DFT results

F6FeHe2Si (No. 139) | PBEsol+U+V | d share of the valence-band top by PBEsol+U+V 67 % | mean U by linear response 7.83 eV | mean V to the ligands by linear response 1.82 eV
Cl11CsNb4 (No. 51) | a test of r2SCAN+rVV10's magnetic order (no splitting calculated) | mean altermagnetic splitting in HSE06 0.000 eV
Cl6H8MnN2 (No. 87) | r2SCAN+rVV10 | volume 13.3 Å³/atom
Al3LiSc3Si2 (No. 189) | PBE | volume 17.2 Å³/atom
AlAu2Zr (No. 225) | r2SCAN | density 11.77 g/cm³ | energy above competing phases 27 meV/atom | states at Fermi level 0.32 per eV per atom
MnO5V2 (No. 9) | r2SCAN+U | density 4.68 g/cm³ | energy above competing phases 38 meV/atom
Al2CoCrO6 (No. 146) | r2SCAN+U | largest atomic moment 2.42 μB | magnetisation 0.00 T | lead of parallel spins over the best other order -1 meV per magnetic atom
BeCaEuO3 (No. 12) | HSE06 | band gap by HSE06 2.28 eV
B2CaO4 (No. 5), non-spin-polarized | r2SCAN | formation energy -2.88 eV/atom; vs experimental value: B2CaO4 (Pbcn): formation enthalpy = -2031 kJ/mol (298 K)
Lu4Zr2O7N2 (C2/m) | HSE06 | calculated band gap 4.04 eV
GdN (No. 194) | r2SCAN | largest atomic moment 6.92 μB | magnetisation 2.63 T | size of the spin polarisation at Fermi level 100 % | lead of parallel spins over the best other order 5 meV per magnetic atom; vs experimental value: GdN (Fm-3m): ordered moment = 7 μB (film, 79.4 nm, for Gd, SQUID saturation magnetisation); GdN (phase not stated): saturation magnetisation = 2.3 T (film, 4.2 K)
Ba3FeTe5 (No. 189) | r2SCAN+rVV10 | calculated band gap 0.00 eV